Computed values

InTe4Tl3 in I-42m, temperature: 600, bands: hse06, carriers: electrons, doping: 19 by strained cells' levels (r²SCAN, without spin-orbit coupling) => electrons' deformation potential 1.0 eV
HfS4Se2Zr(102) surface in Pm by r²SCAN+rVV10 => surface energy 0.28 J/m2
AcBiO4 in Cmc2_1 by hybrid DFT (HSE06) => net moment 0.00 μB/atom
SeSn2Te in P2_1/m, temperature: 900, carriers: electrons, doping: 19 by phonons at Γ and the response to a field (r²SCAN+rVV10) => static permittivity, as AMSET was given it 34.1, polar phonon's effective energy 19 meV
AlN2Sc in Pna2_1 by HSEsol => net moment 0.00 μB/atom
O12SnV6 in R-3 by r²SCAN, from the optical spectrum => plasma energy of the free electrons 0.68 eV
CO2 in Pa-3 by rev-vdW-DF2 => volume 14.7 Å³/atom; vs experiment: volume 14.82 Å³/atom (150 K, diffraction)
Cr2O6Sn in P4_2/mnm by r²SCAN+U => energy of formation -1.97 eV/atom
AgZn3(103) surface in P-4m2 by DFT (r2SCAN) => surface energy 0.95 J/m2
Br2CTh2 in R-3m by r²SCAN+rVV10 => density 8.10 g/cm³, energy above competing phases -89 meV/atom, cohesive energy 6.07 eV/atom, states at Fermi level 0.22 per eV per atom
Be7O8Zn in Cmc2_1 by DFT (r2SCAN) => energy of formation -2.77 eV/atom
LiAg3Si2O6 in C2/m by r²SCAN+rVV10 => net moment 0.00 μB/atom
Bi2O6TeY6 in I4/mmm by DFT (r2SCAN) => density 6.55 g/cm³, energy above competing phases 1 meV/atom, cohesive energy 6.29 eV/atom, states at Fermi level 0.08 per eV per atom
barium aluminum tantalate (Ba2AlTaO6) in Fm-3m, temperature: 300, grain: 20 by DFT (r2SCAN) => lattice thermal conductivity in its best direction at 300 K by the Boltzmann equation in r2SCAN 8.94 W/(m K), mean lattice thermal conductivity with one isotope of each element at 300 K by the Boltzmann equation in r2SCAN 8.98 W/(m K), share of the heat-carrying phonons' scattering that is by four-phonon collisions at 300 K by the Boltzmann equation in r2SCAN 4.0 %, free path beyond which half of the heat is carried at 300 K by the Boltzmann equation in r2SCAN 55.1 nm, lattice thermal conductivity along a at 300 K by the Boltzmann equation in r2SCAN 8.94 W/(m K), lattice thermal conductivity along b at 300 K by the Boltzmann equation in r2SCAN 8.94 W/(m K)
K2NiO2 in I4/mmm, temperature: 300 by Boltzmann equation in r²SCAN+U => mean width of the phonons, as a share of their frequency, at 300 K by the Boltzmann equation in r2SCAN+U 3.88 %, share of the lattice thermal conductivity that is tunnelling between modes at 300 K by the Boltzmann equation in r2SCAN+U 5.17 %
HfO6Sn2 in Pnnm, temperature: 300, grain: 20 by DFT (r2SCAN) => lattice thermal conductivity in its best direction at 300 K by the Boltzmann equation in r2SCAN 39.55 W/(m K), mean lattice thermal conductivity with one isotope of each element at 300 K by the Boltzmann equation in r2SCAN 26.20 W/(m K), share of the heat-carrying phonons' scattering that is by four-phonon collisions at 300 K by the Boltzmann equation in r2SCAN 3.0 %, free path beyond which half of the heat is carried at 300 K by the Boltzmann equation in r2SCAN 80.1 nm, lattice thermal conductivity along a at 300 K by the Boltzmann equation in r2SCAN 16.92 W/(m K), lattice thermal conductivity along b at 300 K by the Boltzmann equation in r2SCAN 20.36 W/(m K)
ScHf2TaC4 in R-3m, start: r²SCAN by G0W0 from r²SCAN => lifetime of electrons at 2 eV by G0W0 14.7 fs, inelastic mean free path of electrons at 2 eV by G0W0 8.5 nm, lifetime of holes at 2 eV by G0W0 6.5 fs, inelastic mean free path of holes at 2 eV by G0W0 1.7 nm, inelastic mean free path of electrons at 5 eV by G0W0 2.0 nm
Al2HgTe4(101) surface in I-4 by DFT (r2SCAN) => surface energy 0.34 J/m2
chalcopyrite BeSiN2 in I-42d, temperature: 300, mass of: Be, mass: 28.1 by Boltzmann equation in r²SCAN, with Be's mass set to 28.1 => mean lattice thermal conductivity at 300 K by the Boltzmann equation in r2SCAN, with one element's mass changed 99.81 W/(m K), lattice thermal conductivity in its best direction at 300 K by the Boltzmann equation in r2SCAN, with one element's mass changed 111.63 W/(m K), lattice thermal conductivity in its worst direction at 300 K by the Boltzmann equation in r2SCAN, with one element's mass changed 93.89 W/(m K), ratio of the best direction's lattice thermal conductivity to the worst's at 300 K by the Boltzmann equation in r2SCAN, with one element's mass changed 1.19, mean lattice thermal conductivity with one isotope of each element at 300 K by the Boltzmann equation in r2SCAN, with one element's mass changed 100.64 W/(m K), mean width of the phonons, as a share of their frequency, at 300 K by the Boltzmann equation in r2SCAN, with one element's mass changed 0.38 %
Bi6Sb2SeSn in R3m by r²SCAN+rVV10 => net moment 0.00 μB/atom
AlRhO3 in P63/mmc by r²SCAN, quasi-harmonic to first order => mean linear thermal expansion at 300 K by r2SCAN 4.6 10⁻⁶/K, mean linear thermal expansion from 300 to 1000 K by r2SCAN 6.4 10⁻⁶/K, mean Grüneisen parameter at 300 K by r2SCAN 1.17, thermal pressure coefficient at 300 K by r2SCAN 3.27 MPa/K
B4CN2 in Imma by DFT (r2SCAN) => phonon-limited resistivity at 300 K 5.6 μΩ cm
OsPtSb2Zr2(112) surface in I-42d by DFT (r2SCAN) (remark: may be polar) => surface energy 1.67 J/m2
NNa2 in Cmm2 by rev-vdW-DF2 => density 1.22 g/cm³, energy above competing phases 86 meV/atom, states at Fermi level 0.53 per eV per atom
NaIrSe2 in P-3m1, (10-12) surface by r²SCAN+rVV10 => surface energy 0.82 J/m2
CoLiMg6O18Ta4(0001) surface in P3, spin-paired calculation by r²SCAN+rVV10 => surface energy 1.53 J/m2
BiRu2Y5 in I4/mcm by r²SCAN+rVV10 => shear modulus 24 GPa, Young's modulus 65 GPa
Hf6N15Sc8Zn in C2/m by DFT (r2SCAN) => energy of formation -1.99 eV/atom
Hf3Ge in P42/n, (121) surface by DFT (r2SCAN) => surface energy 2.11 J/m2
CrMnN2 in P4/mmm by DFT (r2SCAN) => density 6.19 g/cm³, energy above competing phases 1 meV/atom, cohesive energy 4.80 eV/atom, states at Fermi level 0.16 per eV per atom
TeSe2 in C2 by DFT (r2SCAN) => density 5.10 g/cm³, energy above competing phases -3 meV/atom, cohesive energy 2.45 eV/atom
Mg2Ti3O8 in C2/m by r²SCANh => volume 10.8 Å³/atom